Compound, Symmetry, Case, Method, Remark, Result, experimental value
SrGa2B2O7, R32, -, GGA-PBEsol, -, formation energy -2.38 eV per atom, -
HfNF, R-3m, -, PET-MAD-S 1.6 (machine-learned potential), -, G_VRH 64.76 GPa; Young's modulus E in the Hill approximation 175.0 GPa; elastic constant C11 330.0 GPa; elastic constant C12 156.8 GPa; elastic constant C13 139.0 GPa; elastic constant C33 257.0 GPa, -
VRh2Ir, P4/mmm, -, GGA-PBEsol, -, average volume per atom 13.4 Å³/atom, -
Na2LaAgI6, P-3m1, -, DSH, -, calculated direct band gap 5.648 eV, -
VAgZn2, P4/mmm, keeping the VAgAl2 lattice, HSE, -, density of states within about 0.2 eV of the Fermi energy 0.391 states/eV per atom; average electron speed at the Fermi level 5.492 10⁵ m/s, -
TiNbC2, R-3m, -, AM05, -, average volume per atom 10.4 Å³/atom, -
LaSF, R-3m, -, GGA-PBEsol, -, static relative permittivity 15.1, -
Y2PdNiAl4, Amm2, -, OFR2, -, density of states within about 0.2 eV of the Fermi energy 0.426 states/eV per atom, -
MoCo, P4/mmm, -2% (001) biaxial strain, GGA-PBEsol, without LO-TO splitting, maximum zone-center phonon frequency (no LO-TO splitting) 249 1/cm, -
GaAlB2P4, Amm2, -3% (001) biaxial strain, HSE, -, calculated direct band gap 1.451 eV; ΔE vs. the undeformed cell 21.62 meV per atom; avg. in-plane stress (+ = tension) -7.684 GPa, -
HfTaSi, Ima2, -, r²SCAN, -, average volume per atom 17.1 Å³/atom, -
SrTiPt2Ga, I-4m2, "-1.5% biaxial strain parallel to (001), zero out-of-plane strain", HSE, -, density of states within about 0.2 eV of the Fermi energy 0.728 states/eV per atom; ΔE vs. the undeformed cell 6.564 meV per atom; avg. in-plane stress (+ = tension) -3.513 GPa, -
ordered Mg0.8Cd0.2Te, R3m, -, TM, -, calculated electronic band gap 2.00 eV, -
BaSr4N2Te2, C2/m, -, GGA-PBEsol, -, G_VRH 16.01 GPa; Young's modulus E in the Hill approximation 41.04 GPa; polycrystalline Poisson's ratio ν (Hill average) 0.281; polycrystalline longitudinal elastic wave velocity vl 3.350 km/s; transverse wave speed cT in a polycrystalline solid 1.847 km/s, -
In3Ga5P2As6, R3m, applied [1-100]–[0001] shear of +1.2%, GAM, doubtful: the gap is so narrow that the bands may be crossed or inverted, calculated electronic band gap 0.10 eV, -
BaPtZn, P63/mmc, -, r²SCAN, -, frequency of the lowest Γ-point optical mode (negative values denote imaginary frequencies) 48.33 1/cm, -
Pt2CuAl, Fm-3m, -, PET-MAD-S 1.6 (machine-learned potential), -, ΔE relative to I4/mmm 53.66 meV per atom, -
Zr2Al3, Fdd2, -, r2SCAN+D3(BJ)+SOC, -, density of states within about 0.2 eV of the Fermi energy 0.518 states/eV per atom, -
layered LiCrO2, R-3m, -, vdW-DF-cx, -, average volume per atom 8.8 Å³/atom, volume 8.76 Å³/atom (diffraction)
CaSnSe2, P4/mmm, -, DFT-LDA, doubtful: the cell and its end members may not have kept one structure, mixing enthalpy with respect to Fm-3m SnSe and Fm-3m CaSe 22.98 meV per atom, -
Ta2NbGeSi5, C2, -, OFR2, -, density of states within about 0.2 eV of the Fermi energy 0.358 states/eV per atom, -
ordered In2S0.5Se2.5, C2/m, -, HSE, -, formation energy -0.55 eV per atom, -
CaMg2Bi2, P-3m1, -1.5% (0001) biaxial strain, r²SCAN, -, ΔE vs. the undeformed cell 4.043 meV per atom; avg. in-plane stress (+ = tension) -1.461 GPa, -
NbNi5, Cmmm, -, HSE03, -, average volume per atom 11.5 Å³/atom, -
FeCo5, P-62m, -, mBEEF, -, total magnetic moment per atom 1.90 μB/atom, -
SnCuGe, F-43m, -, r²SCAN, -, D_calc 7.222 g/cc; mean nearest-neighbor separation 2.670 Å; unit cell dimension a 6.166 Å; average distance from the Cu site to its 8 nearest neighbors 2.670 Å, -
ordered In0.75Ga0.25Bi, P-43m, -, BEEF-vdW, -, formation energy 0.02 eV per atom, -
Li2TlBiBr6, R-3, -, r²SCAN, without LO-TO splitting, maximum zone-center phonon frequency (no LO-TO splitting) 238 1/cm, -
DyMn2Si2, I4/mmm, -, TM, -, total magnetic moment per atom 1.71 μB/atom, "saturation moment per atom 1.31 μB (ThCr2Si2 type, powder, 4.2 K, at 20 kOe, Faraday method)"
SrZrN2, R-3m, +3.6% (0001) biaxial strain, r2SCAN0, -, calculated electronic band gap 2.22 eV, -
Rb2InBi, Cmcm, -, r²SCAN, -, formation energy -0.29 eV per atom, -
RbHgBiBr6, P312, -, GGA-PBEsol, -, effective mass of electrons 0.71 m_e, -